Calculated properties

Formula	Symmetry	System	Method	Remark	Result	measured
trigonal ordered InSb₀.₂₅As₀.₇₅	#156	-	PBE0	-	calculated E_g^dir 0.590 eV	-
tetragonal ordered Zr₀.₅Ti₁.₅NbN₃	#123	ε_[100] = +3%, uniaxial	PET-MAD-S 1.6 (machine-learned potential)	-	mean atomic volume 11 Å³/atom	-
tetragonal AlBN₂	#115	+2% biaxial strain parallel to (100)	r2SCAN	doubtful	directional harmonic mean hole mass ⟨1/m_h*⟩⁻¹ 0.724 m_e	-
MnCoAgSn	F-43m	-	LDA	-	lowest ω_opt(Γ) (< 0 if imaginary) 111.4 cm⁻¹	-
hexagonal MnB₂ (manganese diboride)	#191	(0001)-plane biaxial strain: +1.6%, cell clamped out of plane	PBEsol	-	density of states within about 0.4 eV of the Fermi energy 0.251 states/eV per atom; highest spin magnetic moment among all atomic sites 2.194 Bohr magnetons; energy difference ΔE with respect to the unstrained lattice 8.513 meV per atom; average of the two in-plane principal stresses (tension taken as positive) 11.09 GPa	unstrained MnB2 (P6/mmm): ordered moment = 2.6 μB (powder, for Mn, neutron diffraction)
Co3PdSi8	Cmmm	at 4 GPa	PBE	-	mean atomic volume 13 Å³/atom	-
monoclinic ordered Ba₀.₅Sr₀.₅TiO₃	#6	(001)-plane biaxial strain: +2.4%, cell clamped out of plane	PBEsol	doubtful	directional harmonic mean hole mass ⟨1/m_h*⟩⁻¹ 1.308 m_e	-
trigonal Mg₂GeO₄ (magnesium orthogermanate)	#164	+0.5% biaxial strain parallel to (0001)	rigid-ion Morse (force field)	-	mean atomic volume 11 Å³/atom	unstrained Mg2GeO4 (Fd-3m): volume = 10.01 Å³/atom (diffraction)
orthorhombic SrLuCuS₃	#63	-1.5% biaxial strain parallel to (001)	PBEsol	-	calculated electronic band gap 1.1 eV	-
cubic La₂MnTiO₆	#225	-	PBEsol	-	mean atomic volume 11 Å³/atom	-
tetragonal AgCuAl₆	#123	+0.8% biaxial strain parallel to (001)	PET-OMAD-S (machine-learned potential)	-	mean atomic volume 16 Å³/atom	-
monoclinic PtNi₃Ge₄	#6	(100)-plane biaxial strain: +2.25%, cell clamped out of plane	PBEsol	-	density of states within about 0.2 eV of the Fermi energy 0.361 states/eV per atom; average of the two in-plane principal stresses (tension taken as positive) 6.481 GPa	-